Simulation summary

SevenNet-0 (machine-learned potential) gives the (110) surface of NiIr (#123) (11.3 Å thick) a γ_surf of 2.34 J/m².

WC predicts that ordered Mg0.5Cd0.5Se (#160) has a calculated band gap Eg of 1.21 eV.

HSE06 gives YSc4AlN6 (#6) (remark: doubtful: it includes the strain energy of another functional's geometry) an E_mix (ref. YSc5N6 and YAl5N6, both P2/m) of 58.14 meV/atom.

PBE predicts that ordered Sr3Al0.5Ga0.5N3 (#174) has a polycrystalline shear wave velocity of 2.885 km s⁻¹ and a Debye temperature (elastic) of 354.1 K.

PBEsol predicts that the (111) surface of vacancy-ordered double perovskite rubidium hexachlorostannate (#225) (5.8 Å thick) has a calculated lowest direct bandgap of 2.886 eV. As measured, bulk Rb2SnCl6 (Fm-3m) has an optical gap of 4.42 eV (powder, diffuse reflectance).

PBEsol gives a neutral oxygen vacancy (4-fold site) in Sr2ZrRuO6 (#87) (30 atoms per supercell, pure elements as reference) (remark: doubtful) a ΔEf of 4.69 eV.

LDA gives zinc-blende ZnS (#216) a calculated largest Eg near the Fermi energy of 2.131 eV and a calculated occupied-unoccupied gap of 2.131 eV. Experimentally, it has a band gap of 3.7 eV (295 K, optical transmission).

r2SCAN predicts that MgY2NiAg (Cmmm) has a N(E) within ~0.4 eV of EF of 0.708 states/eV per atom.

r2SCAN+rVV10 predicts that the (100) surface of Cs2Se3 (#36) (16.2 Å thick) has an ionization potential of 4.59 eV.

PBE predicts that ordered Mg0.25Zn0.75 (#194) has a N(E) within ~0.4 eV of EF of 0.269 states/eV per atom.

RPBE predicts that the (010) surface of titanium disilicide (#71) (15.4 Å thick) has a total DOS at the Fermi energy of 0.573 states/eV per atom.

rSCAN gives ordered Ga0.4Al0.6As0.4Sb0.2P0.4 (#8) (remark: doubtful: it includes the strain energy of another functional's geometry) a formation energy of -0.51 eV per atom.

PW91 gives the (110) surface of CsCl-type iron rhodium (8.4 Å thick) a net spin moment of 2.11 μB/atom.

r2SCAN+D3(BJ) predicts that ordered NbAs1.5P0.5 (#8) has a V/N of 17.4 A^3/atom.

PBEsol predicts that a selenium atom occupying a phosphorus lattice site in LiFeP (#129) (1 in every 8 substituted) has a N(E) within ~0.4 eV of EF of 0.475 states/eV per atom.

LDA gives the (100) surface of TiWO4 (#113) (9.6 Å thick) a total DOS at the Fermi energy of 0.368 states/eV per atom.